orthorhombic Ba1 In1 Rb1 Te3 (space group Cmcm, #63); r2SCAN+rVV10; volume per atom 41.5 Å³ per atom
hexagonal ThOF₂ (thorium oxyfluoride) (space group P6₃/mmc, #194); r2SCAN; ΔEf -4.35 eV/atom; vs observed: ThOF2 (phase not stated): formation enthalpy = -398.8 kcal/mol, or -4.323 eV/atom
tetragonal Cs1 Rh2 Sb2 (space group I4/mmm, #139); r2SCAN+rVV10; volume per atom 27.3 Å³ per atom
rhombohedral F6 Pb1 Zn1 (space group R3̄, #148); r2SCAN+rVV10; volume per atom 13.2 Å³ per atom; vs observed: volume = 13.86 Å³/atom (diffraction)
tetragonal P2 Ru2 Tb1 (space group I4/mmm, #139); PBE; volume per atom 15.8 Å³ per atom
orthorhombic Ni4 Si1 Sm1(110) surface (space group Cmmm, #65); RPBE; ΔE_C (RPBE) 1.68 eV; ΔE_O (RPBE) -1.81 eV; ΔE_C* − ΔE_O* (RPBE) 3.49 eV
half-Heusler zirconium nickel tin(100) surface (space group F4̄3m, #216), no spin; r2SCAN+rVV10; work function 3.85 eV
antiperovskite Ba₃SnO(211) surface (space group Pm3̄m, #221); r2SCAN+rVV10; work function 2.16 eV
hexagonal Ni1 P1 Zr1 (space group P6₃/mmc, #194); r2SCAN; magnetization M 0.00 μB/atom
magnesium-doped CuGaO₂ with a dopant concentration of 10^17.7 cm⁻³, grown at 625 °C with anion and copper shares of 0.5 and 1 respectively; r2SCAN; log10 p (cm^-3) 18.87; acceptor ionisation energy 0.452 eV; chemical potential excess over saturation -1.04 eV
hexagonal Cu4 Ir1 Zn1 (space group P6̄, #174); r2SCAN; ρ_calc 11.45 g cm⁻³; cohesive energy 4.05 eV/atom; total DOS at the Fermi energy 0.407 per eV per atom
rhombohedral Al2 In2 O7 Zn1 (space group R3m, #160); r2SCAN; ρ_calc 5.77 g cm⁻³; E_compound − E_competing phases 65 meV atom⁻¹; cohesive energy 5.17 eV/atom